First-principles data

1. Bi$_{2}$FeSe$_{4}$, 2D sheet: revPBE density of states within about 0.2 eV of the Fermi level 0.463 states/eV per atom, spin polarisation near the Fermi level -87.13 %, largest spin moment on one atom 3.282 μB
2. NbRuBa$_{2}$O$_{6}$ (P4/mmm, #123): r2SCAN density of states within about 0.2 eV of the Fermi level 0.203 states/eV per atom, largest spin moment on one atom 0.924 μB
3. Ta2RuCo (P4/mmm): optB86b-vdW (remark: not the ground state) density of states within about 0.2 eV of the Fermi level 1.167 states/eV per atom, mean Fermi velocity 2.774 10⁵ m/s, spin polarisation near the Fermi level -13.96 %, largest spin moment on one atom 0.846 μB
4. NbOS, 2D sheet: PBE density of states within about 0.2 eV of the Fermi level 1.193 states/eV per atom
5. WGeSi (I4mm, #107): PBEsol density of states within about 0.2 eV of the Fermi level 0.156 states/eV per atom, mean Fermi velocity 5.041 10⁵ m/s
6. InAu$_{3}$Sb (P2/m, #10): PBEsol density of states within about 0.2 eV of the Fermi level 0.350 states/eV per atom
7. Sn$_{2}$Ni$_{3}$Ag$_{3}$ (R3m, #160): PBEsol density of states within about 0.2 eV of the Fermi level 0.504 states/eV per atom
8. VNbP$_{2}$ (Imm2, #44), -1.5% isotropic strain within the (001) plane: revTPSS (remark: doubtful) density of states within about 0.2 eV of the Fermi level 0.242 states/eV per atom
9. Ta$_{6}$CN$_{2}$ (C2/m, #12), -2.4% isotropic strain within the (001) plane: PBEsol density of states within about 0.2 eV of the Fermi level 0.370 states/eV per atom, energy relative to the unstrained cell 21.22 meV/atom, mean in-plane stress, positive in tension -11.06 GPa
10. Al (Fm-3m): LDA density of states within about 0.2 eV of the Fermi level 0.392 states/eV per atom, mean Fermi velocity 15.12 10⁵ m/s
11. PtMoSi (F$\bar{4}$3m, #216): PBE (remark: doubtful) density of states within about 0.2 eV of the Fermi level 1.308 states/eV per atom
12. Al$_{7}$Pb (P4/mmm, #123): PBE (remark: doubtful) density of states within about 0.2 eV of the Fermi level 0.403 states/eV per atom
13. MoTaS$_{3}$Se (P3m1, #156): rev-vdW-DF2 density of states within about 0.2 eV of the Fermi level 0.431 states/eV per atom
14. CdGeN2 (P-6m2): r2SCAN+rVV10 density of states within about 0.2 eV of the Fermi level 0.517 states/eV per atom
15. RuPtNi2Ge4 (Pm), +1.5% isotropic strain within the (010) plane: PBEsol density of states within about 0.2 eV of the Fermi level 0.299 states/eV per atom
16. lanthanum orthoferrite (Imma, #74), under an applied pressure of 3 GPa: LDA density of states within about 0.2 eV of the Fermi level 0.463 states/eV per atom, spin polarisation near the Fermi level -66.17 %, largest spin moment on one atom 2.802 μB [lab value: LaFeO3 (orthorhombic perovskite, Pnma) at ambient pressure: ordered moment = 3.9 μB (for Fe)]
17. GeNbCSn (P3m1, #156): PBEsol density of states within about 0.2 eV of the Fermi level 0.650 states/eV per atom
18. GaZn$_{3}$Ni$_{3}$As (Amm2, #38), lattice fixed to that of Ni$_{3}$Zn$_{3}$GaSb: r2SCAN density of states within about 0.2 eV of the Fermi level 0.468 states/eV per atom
19. germanium, 2D sheet: PBEsol density of states within about 0.2 eV of the Fermi level 0.124 states/eV per atom
20. NiPd$_{2}$Si$_{6}$ (I4/mmm, #139): LAK density of states within about 0.2 eV of the Fermi level 0.287 states/eV per atom
21. body-centered cubic metallic lead: r2SCAN density of states within about 0.2 eV of the Fermi level 0.560 states/eV per atom, mean Fermi velocity 13.83 10⁵ m/s
22. Ga$_{2}$Ta$_{3}$ (P4/mbm, #127): PBEsol density of states within about 0.2 eV of the Fermi level 0.316 states/eV per atom
23. Pd$_{3}$IrSi$_{4}$ (Pm, #6): PBE density of states within about 0.2 eV of the Fermi level 0.238 states/eV per atom
24. δ-vanadium mononitride: PBE density of states within about 0.2 eV of the Fermi level 0.875 states/eV per atom, shear modulus (Hill average) 158.7 GPa, Young's modulus (Hill average) 407.8 GPa, elastic constant C11 614.8 GPa, elastic constant C12 166.0 GPa, elastic constant C44 125.5 GPa [lab value: shear modulus = 142 GPa (NaCl type), Young's modulus = 357 GPa (NaCl type); VN (Fm-3m): C11 = 533 GPa (film, line-focus acoustic microscopy), C44 = 133 GPa (film, line-focus acoustic microscopy); VN (cubic, Fm-3m): C12 = 121 GPa (epitaxial single-crystal film on MgO(001), 1.2 um thick, SAW velocity directional variation)]
25. Si$_{5}$C$_{4}$Ge (Cm, #8), uniaxial strain ∥ [100]: +1%: PBEsol density of states within about 0.2 eV of the Fermi level 0.110 states/eV per atom, energy relative to the unstrained cell 1.104 meV/atom, uniaxial stress, positive in tension 3.336 GPa
26. Ru2PtNi (P4mm): PBE density of states within about 0.2 eV of the Fermi level 1.254 states/eV per atom, mean Fermi velocity 3.673 10⁵ m/s
27. Mo$_{3}$Ag (P4/mmm, #123): PW91 density of states within about 0.2 eV of the Fermi level 0.929 states/eV per atom
28. Ni$_{2}$Pt$_{2}$GeSi$_{3}$ (Pm, #6): LAK density of states within about 0.2 eV of the Fermi level 0.260 states/eV per atom
29. TaBiC$_{2}$ (P6$_{3}$mc, #186): LAK (remark: doubtful) density of states within about 0.2 eV of the Fermi level 0.146 states/eV per atom
30. Hf$_{2}$P (P$\bar{6}$2m, #189): PBE density of states within about 0.2 eV of the Fermi level 0.684 states/eV per atom
31. NbTa$_{2}$MoC$_{4}$ (Pmm2, #25), under an applied pressure of 5 GPa: PBEsol density of states within about 0.2 eV of the Fermi level 0.615 states/eV per atom
32. Li$_{6}$CSe (P$\bar{6}$m2, #187): r2SCAN density of states within about 0.2 eV of the Fermi level 0.084 states/eV per atom